When monoclinic Bi2Te3 in P2_1/m, monoclinic is calculated with PBEsol0, the calculated Eg (direct) is 2.010 eV and the median photon energy of the optical transitions is 3.273 eV. Measurements on Bi2Te3 (R-3m) find a smallest direct gap of 0.18 eV.
When monoclinic CdO7Si2Zr in C2, monoclinic (-4.5% axial strain in the [100] direction) is calculated with hybrid DFT (HSE06), the calculated Eg (direct) is 5.667 eV, the direction-averaged hole mass mh (harmonic mean) is 2.041 m0, the strain energy is 15.71 meV/atom and the σ_uniaxial (tensile > 0) is -8.823 GPa.
We ran HSE06+D3 on triclinic C7H7BrN2S in P-1, triclinic and found that its calculated Eg (direct) is 4.419 eV.
We ran DD-RSH-CAM on ilmenite-type GeO3Zn and found that its calculated Eg (direct) is 6.045 eV.
We ran M06 on rhombohedral C3H12GaN in R3m, rhombohedral and found that its calculated Eg (direct) is 7.428 eV.
When rhombohedral CdO4U in R-3m, rhombohedral is calculated with mBEEF, the calculated Eg (direct) is 2.386 eV.
We ran HSE06+D3 on orthorhombic CCl2Se4 in Pna2_1, orthorhombic and found that its calculated Eg (direct) is 2.715 eV.
We ran evGW0@r2SCAN on monoclinic ordered Mg0.6Cd0.2Hg0.2Se0.2Te0.8 in Cm, monoclinic and found that its calculated Eg (direct) is 2.395 eV.
We ran hybrid DFT (HSE06) on orthorhombic K2O4PTl in Imm2, orthorhombic (+1.5% equibiaxial strain in (001), other strain components zero) and found that its calculated Eg (direct) is 5.039 eV, its direction-averaged hole mass mh (harmonic mean) is 1.248 m0, its strain energy is 1.401 meV/atom and its average in-plane stress (tensile positive) is 1.125 GPa.
We ran MN12-SX on Ba2ZnBi2 in Ibam and found that its calculated Eg (direct) is 0.910 eV.
When hexagonal CaPtS3 in P6_3/mmc, hexagonal is calculated with DFT-PBEsol (remark: doubtful: the gap is so narrow that the bands may be crossed or inverted), the calculated Eg (direct) is 0.611 eV.
We ran r2SCANh on tetragonal scheelite BiVO4 in I41/a and found that its calculated Eg (direct) is 3.344 eV.
We ran DFT (LDA) on monoclinic ordered Pb2Bi2Se2.5Te2.5 in Pm, monoclinic (under biaxial strain of +1.6% in the (001) plane) and found that its calculated Eg (direct) is 0.414 eV.
When tetragonal Li2S2Sr in I4_1/amd, tetragonal is calculated with hybrid DFT (HSE06), the calculated Eg (direct) is 4.021 eV.
When Ca2MgMoO6 in C2/m is calculated with PBE0, the calculated Eg (direct) is 4.482 eV and the median photon energy of the optical transitions is 9.805 eV.
When TlHgSbBr6 in P312 is calculated with DFT (r2SCAN), the calculated Eg (direct) is 2.413 eV.
When gamma-GaSe (+1.5% axial strain in the [11-20] direction) is calculated with r2SCANh, the calculated Eg (direct) is 1.823 eV. As measured, unstrained GaSe (R3m) has a band gap of 2.0 eV.
We ran DD-r2SCANH on CSe2 in Pa-3 (at 1.5 GPa) and found that its calculated Eg (direct) is 3.702 eV.
We ran rev-vdW-DF2 on monoclinic O7Sn8Te in Cm, monoclinic and found that its calculated Eg (direct) is 1.363 eV.
When orthorhombic C10H6N4O4 in Fmmm, orthorhombic (at a pressure of 0.5 GPa) is calculated with HSE06+D3(BJ), the calculated Eg (direct) is 3.091 eV.
When triclinic O7S2Zn in P-1, triclinic is calculated with DD-PBE0, the calculated Eg (direct) is 9.309 eV.
We ran evGW@r2SCAN on ScGaF6 in R-3 and found that its calculated Eg (direct) is 13.06 eV.
We ran hybrid DFT (HSE06) on Ga2Al3P5 in Cm and found that its calculated Eg (direct) is 2.812 eV and its median photon energy of the optical transitions is 5.533 eV.
When C2H3As in Cmc21 is calculated with HSE12, the calculated Eg (direct) is 4.380 eV.
When rhombohedral Al6C3N2 in R-3m, rhombohedral is calculated with Hartree-Fock, the calculated Eg (direct) is 7.489 eV.
We ran DFT (r2SCAN) on antifluorite K2O in Fm-3m and found that its calculated Eg (direct) is 2.766 eV.
We ran DSH on cubic AuF6P in F-43m, cubic and found that its calculated Eg (direct) is 7.053 eV.
We ran HSE06+D3 on orthorhombic AlGaS2Se in Cmc2_1, orthorhombic (under biaxial strain of +1.6% in the (010) plane) and found that its calculated Eg (direct) is 3.323 eV, its direction-averaged hole mass mh (harmonic mean) is 0.832 m0, its strain energy is 5.229 meV/atom and its average in-plane stress (tensile positive) is 2.577 GPa.
We ran DD-r2SCANH+SOC on tetragonal BiGaPt2Zr2 in I-42d, tetragonal (under biaxial strain of -1% in the (110) plane) and found that its calculated Eg (direct) is 1.143 eV.
When a two-dimensional (2D) nanosheet of Cl2Zn (biaxial strain ε∥ = +1.5%) is calculated with DFT-PBEsol, the calculated Eg (direct) is 4.571 eV.
When wurtzite-stannite Cu2GeS4Zn in Pmn2_1, orthorhombic (+1.6% axial strain in the [010] direction) is calculated with HSEsol, the calculated Eg (direct) is 1.734 eV. As measured, unstrained Cu2GeS4Zn (Pmn21) has a smallest direct gap of 2.38 eV (300 K, electrolyte electroreflectance).
We ran hybrid DFT (HSE06) on LiNbO3-type O3SnZn in R3c, rhombohedral (+1.2% axial strain in the [1-100] direction) and found that its calculated Eg (direct) is 3.097 eV, its direction-averaged hole mass mh (harmonic mean) is 2.601 m0, its strain energy is 1.156 meV/atom and its σ_uniaxial (tensile > 0) is 2.892 GPa. In the lab, unstrained O3SnZn (R3c) shows a band gap of 3.4 eV.